Simulation summary

SnHfGeSiO8 (space group No. 44) by MACE-MPA-0 (machine-learned potential) => volume 11 Å³/atom
CuPt-type In0.5Al0.5P by HSE06@PBE => theoretical widest gap near the Fermi level 2.039 eV, theoretical gap between filled and empty levels 2.039 eV; vs experimental value: In0.5Al0.5P (alloy, F-43m): smallest direct gap = 2.69 eV (film, 5 K)